Calculated properties

rhombohedral ScGeSbTe$_4$ (space group R3m), indium atom occupying a germanium lattice site, 1 in 4; rev-vdW-DF2; lattice constant a 4.194 Å; lattice constant c 41.39 Å; mean distance from the doped site to its 6 nearest neighbours 3.033 Å; change in volume per atom 0.748 %
rhombohedral Sc$_2$InGaO$_6$ (space group R3); r²SCAN; lattice constant a 5.287 Å; lattice constant c 14.17 Å
rhombohedral HfZrC$_2$ (space group R-3m), molybdenum atom occupying a zirconium lattice site, under +1% of biaxial strain in the (0001) plane ({111} on the underlying cubic axes), 1 in 8; PBE; lattice constant a 3.342 Å; lattice constant c 31.98 Å; mean distance from the doped site to its 6 nearest neighbours 2.284 Å; change in volume per atom -0.841 %
trigonal BaSr$_2$Ti$_3$O$_9$ (space group P-3m1), ruthenium atom occupying a titanium lattice site (site 2 of 2), 1 in 6; PBEsol; lattice constant a 5.545 Å; lattice constant c 6.771 Å; mean distance from the doped site to its 6 nearest neighbours 1.960 Å; change in volume per atom -0.097 %
TiO$_2$-B; PBE; lattice constant a 12.27 Å; lattice constant b 3.755 Å; lattice constant c 6.625 Å; density 3.634 g/cm³; mean distance to the nearest neighbour 1.861 Å; β of the conventional cell 107.0 ° [lab value: a = 12.179, b = 3.741, c = 6.525 Å (powder, diffraction, on the paper's own axes), density = 3.73 g/cm³ (TiO2(B), monoclinic)]
CoNiSi$_2$, slab model of the (010) surface, about 12 Å thick (on the ordered crystal's own axes); PBEsol; lattice constant a 3.094 Å; lattice constant b 5.202 Å; mean distance to the nearest neighbour 2.233 Å; height between the outermost atoms 10.54 Å
monoclinic CaTi$_2$S$_4$ (space group P2/m), lead atom occupying a titanium lattice site (site 2 of 2), 25% Pb; PBEsol; lattice constant a 6.195 Å; lattice constant b 3.709 Å; lattice constant c 6.626 Å; mean distance from the doped site to its 6 nearest neighbours 2.737 Å; change in volume per atom 7.356 %
trigonal In$_2$PAs (space group P3m1), lead atom occupying an indium lattice site (site 3 of 6), 1 in 18; LDA; lattice constant a 4.212 Å; lattice constant c 20.58 Å; mean distance from the doped site to its 4 nearest neighbours 2.713 Å; change in volume per atom 1.212 %
orthorhombic Si$_5$C$_3$Ge$_2$ (space group Imm2), gallium atom occupying a silicon lattice site (site 3 of 3), 20% Ga; PBEsol; lattice constant a 3.206 Å; lattice constant b 17.14 Å; lattice constant c 5.112 Å; mean distance from the doped site to its 2 nearest neighbours 2.022 Å; change in volume per atom 1.645 %
tetragonal Mg$_4$SeTe$_3$ (space group P-4m2); r²SCAN; lattice constant a 4.486 Å; lattice constant c 12.59 Å
rhombohedral GaScAl$_2$O$_6$ (space group R3), tin atom occupying a scandium lattice site, 1 in 4; PBEsol; lattice constant a 5.006 Å; lattice constant c 13.26 Å; mean distance from the doped site to its 6 nearest neighbours 2.221 Å; change in volume per atom 1.204 %
monoclinic IrPt$_2$PdSi$_4$ (space group Pm), aluminum atom occupying a silicon lattice site (site 4 of 4), 25% Al; PBE; lattice constant a 5.542 Å; lattice constant b 3.570 Å; lattice constant c 6.162 Å; mean distance from the doped site to its 8 nearest neighbours 2.613 Å; change in volume per atom 1.355 %
trigonal TaMo$_2$CrN$_4$ (space group P3m1); PBEsol (remark: doubtful); lattice constant a 2.836 Å; lattice constant c 11.00 Å
monoclinic Pd$_2$Se$_3$S (space group Pc); rev-vdW-DF2; lattice constant a 5.863 Å; lattice constant c 5.770 Å; β of the conventional cell 90.31 °
trigonal MgCdHgSe$_3$ (space group P3m1); r²SCAN; lattice constant a 4.313 Å; lattice constant c 10.51 Å
hexagonal Hf$_2$NbMoN$_4$ (space group P-6m2); PBEsol; lattice constant a 2.999 Å; lattice constant c 10.98 Å
tetragonal MgZnAl$_4$O$_8$ (space group I-4m2), tin atom occupying an aluminum lattice site, 1 in 8; PBE; lattice constant a 5.890 Å; lattice constant c 8.306 Å; mean distance from the doped site to its 6 nearest neighbours 2.186 Å; change in volume per atom 5.574 %
rhombohedral KRbSn$_2$O$_3$ (space group R-3m), antimony atom occupying a tin lattice site, 1 in 8; PBEsol; lattice constant a 6.019 Å; lattice constant c 14.54 Å; mean distance from the doped site to its 3 nearest neighbours 1.997 Å; change in volume per atom -1.685 %
SiGeO4 (space group Pnc2); PBE; lattice constant a 4.688 Å; lattice constant b 4.246 Å; lattice constant c 5.242 Å
BaMg14Ga (space group Amm2), Sn substituting for Mg (site 2 of 7), 1.79% Sn; r²SCAN; lattice constant a 10.36 Å; lattice constant b 6.360 Å; lattice constant c 11.77 Å; mean distance from the doped site to its 12 nearest neighbours 3.238 Å; change in volume per atom -0.022 %
WMoGeSi3 (space group Amm2); PBE; lattice constant a 4.603 Å; lattice constant b 4.600 Å; lattice constant c 7.968 Å
trigonal SrCeO$_3$ (space group P3m1), scandium atom occupying a strontium lattice site, 1 in 6; PBE; lattice constant a 3.845 Å; lattice constant c 5.988 Å; mean distance from the doped site to its 7 nearest neighbours 2.296 Å; change in volume per atom -2.194 %
monoclinic HfNbAl$_6$ (space group C2/m); PBE; lattice constant a 9.612 Å; lattice constant b 3.891 Å; lattice constant c 7.801 Å; density 5.397 g/cm³; mean distance to the nearest neighbour 2.740 Å; β of the conventional cell 113.9 °
hexagonal Al$_2$SeS (space group P-6m2); PBE+D3(BJ); lattice constant a 3.637 Å; lattice constant c 15.99 Å
tetragonal InAlP$_2$ (space group P-4m2); PBE; lattice constant a 4.043 Å; lattice constant c 5.732 Å
monoclinic WMoO$_6$ (space group Pm); rVV10; lattice constant a 3.876 Å; lattice constant b 3.746 Å; lattice constant c 7.289 Å
hexagonal NbMoTe$_4$ (space group P-6m2); rVV10; lattice constant a 3.691 Å; lattice constant c 13.82 Å
hexagonal NbMoSe$_2$Te$_2$ (space group P-6m2); PBE+D3(BJ); lattice constant a 3.394 Å; lattice constant c 13.40 Å
monoclinic CdHg$_2$Te$_3$ (space group C2), bismuth atom occupying a tellurium lattice site (2-fold site), 16.7% Bi; PBEsol; lattice constant a 7.763 Å; lattice constant b 4.413 Å; lattice constant c 10.33 Å; mean distance from the doped site to its 2 nearest neighbours 2.844 Å; change in volume per atom -1.401 %
trigonal InGa$_3$Se$_3$S (space group P3m1), arsenic atom occupying a selenium lattice site (site 1 of 3), 1 in 12; PBE+D3(BJ); lattice constant a 3.817 Å; lattice constant c 15.81 Å; mean distance from the doped site to its 3 nearest neighbours 2.416 Å; change in volume per atom -0.727 %
monoclinic SbSeI (space group P2$_1$/c); rev-vdW-DF2; lattice constant a 4.144 Å; lattice constant b 10.51 Å; lattice constant c 8.727 Å
monoclinic Al$_3$GaP$_4$ (space group Cm); PBEsol; lattice constant a 14.32 Å; lattice constant b 3.857 Å; lattice constant c 6.673 Å